At the TASK level, trigonal SrSbAsO<sub>6</sub> [P-31c] (remark: doubtful) shows a hole mass (harmonic mean over directions) of 4.945 m_e.
At the DFT-LDA level, C10H6As4O4 [Fmmm] (remark: doubtful: it includes the strain energy of another functional's geometry) shows a formation energy of -0.1 eV/atom.
At the DFT (PBEsol) level, TaCo2 [Fd-3m] (-4.5% uniaxial strain along [111]) shows a density of states within about 0.2 eV of the Fermi level of 1.405 states/eV per atom, a spin polarisation near the Fermi level of -19.82 %, a largest spin moment on one atom of 0.494 μB, an energy relative to the unstrained cell of 34.21 meV/atom and a uniaxial stress, positive in tension of -20.16 GPa.
At the DFT (r2SCAN) level, Cd4SnSiO8 [P2/m] (at 4.5 GPa) shows an electron effective mass of 0.21 m_e.
According to SevenNet-l3i5 (machine-learned potential), monoclinic Pd<sub>3</sub>IrGe<sub>4</sub> [Pm] has a shear modulus (Hill average) of 26.23 GPa, a Young's modulus (Hill average) of 73.35 GPa, a Poisson's ratio (Hill average) of 0.398, a longitudinal speed of sound in a polycrystal of 3.923 km/s, a transverse speed of sound in a polycrystal of 1.613 km/s and an elastic Debye temperature of 213.4 K.
According to hybrid DFT (HSE06), h-Al<sub>2</sub>Ti (+2.25% biaxial strain parallel to (100), zero out-of-plane strain) has a calculated band gap of 0.0 eV.
At the r²SCAN-L level, orthorhombic MoTi<sub>2</sub>Ge<sub>2</sub>Si<sub>4</sub> [C222] shows a density of states within about 0.2 eV of the Fermi level of 0.305 states/eV per atom.
At the DFT (PBEsol) level, Rb2CuPo2 [Ibam] shows a volume of 39 Å³/atom.
At the TPSS level, IrPdSi [P4/nmm] shows a calculated band gap of 0.0 eV.
Measurements on MnK2S2 (Ibam) find an ordered moment of 2.279 μB (orthorhombic MnK2S2 type, single crystal, for Mn, 4 K, single-crystal neutron diffraction). According to DFT (PBEsol), orthorhombic MnK<sub>2</sub>S<sub>2</sub> [Ibam] has a hole mass (harmonic mean over directions) of 0.949 m_e and a largest spin moment on one atom of 4.058 μB.
Measurements on C46H54Si2 (P-1) find a volume of 9.48 Å³/atom (123 K, diffraction). According to PET-MAD-S 1.6+D3(BJ) (machine-learned potential), triclinic C<sub>46</sub>H<sub>54</sub>Si<sub>2</sub> [P-1] has a volume of 9 Å³/atom.
According to DFT (PBEsol), tetragonal AlLaBaO<sub>4</sub> [I4mm] has an elastic constant C33 of 234.1 GPa, an elastic constant C44 of 63.12 GPa, a Poisson's ratio (Hill average) of 0.291, a longitudinal speed of sound in a polycrystal of 6.093 km/s, a transverse speed of sound in a polycrystal of 3.308 km/s and an elastic Debye temperature of 463.6 K.